First-principles data

Compound; Symmetry; Method; ΔHf [eV atom⁻¹]; observed
trigonal HfSrTeO6; P312, No. 149; r2SCAN; -2.56; -
tetragonal Zr3Cu2Ce16O40; I4/m, No. 87; r2SCAN; -3.48; -
tetragonal NbTi4InO4Te2; P4/mmm, No. 123; PBEsol; -1.85; -
rhombohedral Sc5As4Se; R3m, No. 160; r2SCAN; -1.65; -
Er5Rh2B8; P-3m1; r2SCAN; -0.57; -
clinopyroxene-type lithium metavanadate; -; PBEsol; -2.38; -
BaSc2Te4; Pnma; r2SCAN; -1.66; -
tsumoite (bismuth monotelluride); -; r2SCAN+D4; -0.23; formation enthalpy = -34 kJ/mol (298 K, EMF of concentration cells)
monoclinic MoTe5O18; Pc, No. 7; r2SCAN+rVV10; -1.21; -
defect chalcopyrite zinc gallium selenide; -; r2SCAN+rVV10; -0.76; -
rhombohedral W6TiLiSi14N28; R3, No. 146; r2SCAN+rVV10; -1.18; -
rhombohedral CrY6O12; R-3, No. 148; r2SCAN; -3.37; -